Calculated properties

When W3MoTe2Se4S2 (space group P3m1) is calculated with r²SCAN+rVV10, the band-gap shift per unit pressure is 5.3 meV/GPa, the computed band-gap deformation potential dE_g/d ln V is -0.20 eV, the computed direct-gap volume deformation potential a_V is -1.53 eV and the B is 38.2 GPa. When In2CrF6 (space group P-1) is calculated with r²SCAN+U, the band-gap shift per unit pressure is -5.5 meV/GPa, the computed band-gap deformation potential dE_g/d ln V is 0.25 eV, the computed direct-gap volume deformation potential a_V is 0.11 eV, the fractional change in magnetic moment per fractional change in volume is 0.03 and the B is 45.9 GPa. When KNaAl2O(AsO4)2 (space group Pnma) is calculated with DFT-r2SCAN, the band-gap shift per unit pressure is 49.5 meV/GPa, the computed band-gap deformation potential dE_g/d ln V is -3.21 eV, the computed direct-gap volume deformation potential a_V is -3.21 eV and the B is 64.9 GPa. We ran r²SCAN+rVV10 on C2H10AlB5N2O10 (space group Pc) and found that its band-gap shift per unit pressure is 159 meV/GPa, its computed band-gap deformation potential dE_g/d ln V is -5.31 eV, its computed direct-gap volume deformation potential a_V is -5.31 eV and its B is 33.4 GPa. We ran r²SCAN+U on BaCoTaO5 (space group C2/c) and found that its band-gap shift per unit pressure is -1.0 meV/GPa, its computed band-gap deformation potential dE_g/d ln V is 0.10 eV, its fractional change in magnetic moment per fractional change in volume is 0.01 and its B is 101 GPa. We ran DFT-r2SCAN on Ga2SeO6 (space group P42/mnm) and found that its band-gap shift per unit pressure is 45.1 meV/GPa, its computed band-gap deformation potential dE_g/d ln V is -9.56 eV, its computed direct-gap volume deformation potential a_V is -9.56 eV and its B is 212 GPa. When SrBiGaO4 (space group Cmcm) is calculated with DFT-r2SCAN, the band-gap shift per unit pressure is -8.2 meV/GPa, the computed band-gap deformation potential dE_g/d ln V is 0.62 eV, the computed direct-gap volume deformation potential a_V is 0.95 eV and the B is 76.1 GPa. When Cs2NaAl3F12 (space group R-3m) is calculated with DFT-r2SCAN, the band-gap shift per unit pressure is 117 meV/GPa, the computed band-gap deformation potential dE_g/d ln V is -6.10 eV, the computed direct-gap volume deformation potential a_V is -6.37 eV and the B is 52.2 GPa. When Zn2PdO4 (space group Imma) is calculated with DFT-r2SCAN, the band-gap shift per unit pressure is -0.9 meV/GPa, the computed band-gap deformation potential dE_g/d ln V is 0.16 eV, the computed direct-gap volume deformation potential a_V is 0.06 eV and the B is 168 GPa. When Al2P2Se6 (space group R3) is calculated with r²SCAN+rVV10, the band-gap shift per unit pressure is -42.6 meV/GPa, the computed band-gap deformation potential dE_g/d ln V is 1.07 eV, the computed direct-gap volume deformation potential a_V is 0.80 eV and the B is 25.0 GPa. When strontium hexaluminate (space group P63mc) is calculated with DFT-r2SCAN, the band-gap shift per unit pressure is 34.3 meV/GPa, the computed band-gap deformation potential dE_g/d ln V is -6.90 eV, the computed direct-gap volume deformation potential a_V is -6.90 eV and the B is 201 GPa. We ran DFT-r2SCAN on CuGa3P2Se2 (space group P-4m2) and found that its band-gap shift per unit pressure is 75.5 meV/GPa, its computed band-gap deformation potential dE_g/d ln V is -5.92 eV, its computed direct-gap volume deformation potential a_V is -5.92 eV and its B is 78.5 GPa. When SrGa2Si2O8 (space group P21/c) is calculated with DFT-r2SCAN, the band-gap shift per unit pressure is 33.8 meV/GPa, the computed band-gap deformation potential dE_g/d ln V is -2.55 eV, the computed direct-gap volume deformation potential a_V is -2.55 eV and the B is 75.6 GPa. When wurtzite boron monophosphide (space group P63mc) is calculated with DFT-r2SCAN, the band-gap shift per unit pressure is -28.0 meV/GPa, the computed band-gap deformation potential dE_g/d ln V is 4.75 eV, the computed direct-gap volume deformation potential a_V is -0.07 eV and the B is 170 GPa. In the lab, BP (zinc blende, F-43m) shows a bulk modulus of 174 GPa (powder, 300 K, XRD in diamond anvil cell). When low-temperature NaTiSi2O6 pyroxene is calculated with r²SCAN+U, the band-gap shift per unit pressure is -18.7 meV/GPa, the computed band-gap deformation potential dE_g/d ln V is 2.17 eV, the fractional change in magnetic moment per fractional change in volume is 0.20 and the B is 116 GPa. In the lab, NaTiSi2O6 (C2/c) shows a bulk modulus of 115.9 GPa (single crystal, high-pressure single-crystal X-ray diffraction). When NaAuI6 (space group P-1) is calculated with r²SCAN+rVV10, the band-gap shift per unit pressure is -43.3 meV/GPa, the computed band-gap deformation potential dE_g/d ln V is 0.30 eV, the computed direct-gap volume deformation potential a_V is -0.37 eV and the B is 7.0 GPa. When KYb(CO3)2 (space group C2/c) is calculated with DFT-r2SCAN, the band-gap shift per unit pressure is 43.7 meV/GPa, the computed band-gap deformation potential dE_g/d ln V is -2.61 eV, the computed direct-gap volume deformation potential a_V is -2.47 eV, the fractional change in magnetic moment per fractional change in volume is 0.04 and the B is 59.7 GPa. When indium orthotantalate (space group I41md) is calculated with DFT-r2SCAN, the band-gap shift per unit pressure is 13.1 meV/GPa, the computed band-gap deformation potential dE_g/d ln V is -2.75 eV, the computed direct-gap volume deformation potential a_V is -2.75 eV and the B is 211 GPa. Experimentally, InTaO4 (wolframite, P2/c) has a bulk modulus of 179 GPa. We ran r²SCAN+rVV10 on rubidium hexachloroplatinate(IV) (space group Fm-3m) and found that its band-gap shift per unit pressure is -96.5 meV/GPa, its computed band-gap deformation potential dE_g/d ln V is 1.87 eV, its computed direct-gap volume deformation potential a_V is 1.87 eV and its B is 19.4 GPa. When SrRhRuO6 (space group P312) is calculated with DFT-r2SCAN, the band-gap shift per unit pressure is -8.6 meV/GPa, the computed band-gap deformation potential dE_g/d ln V is 0.76 eV, the computed direct-gap volume deformation potential a_V is 0.51 eV, the fractional change in magnetic moment per fractional change in volume is 0.56 and the B is 87.8 GPa. We ran DFT-r2SCAN on SrCa2(PO4)2 (space group R-3m) and found that its band-gap shift per unit pressure is 33.8 meV/GPa, its computed band-gap deformation potential dE_g/d ln V is -3.57 eV, its computed direct-gap volume deformation potential a_V is -3.57 eV and its B is 106 GPa. When MgTe2O5 (space group Pbcn) is calculated with DFT-r2SCAN, the band-gap shift per unit pressure is -18.6 meV/GPa, the computed band-gap deformation potential dE_g/d ln V is 1.21 eV, the computed direct-gap volume deformation potential a_V is 1.21 eV and the B is 65.2 GPa. We ran r²SCAN+rVV10 on Zr2TiS6 (space group C2/m) and found that its band-gap shift per unit pressure is -132 meV/GPa, its computed band-gap deformation potential dE_g/d ln V is 3.98 eV, its computed direct-gap volume deformation potential a_V is 3.78 eV and its B is 30.2 GPa. When Cd4Te2SeS (space group I-42m) is calculated with r²SCAN+rVV10, the band-gap shift per unit pressure is 40.2 meV/GPa, the computed band-gap deformation potential dE_g/d ln V is -1.99 eV, the computed direct-gap volume deformation potential a_V is -1.99 eV and the B is 49.6 GPa.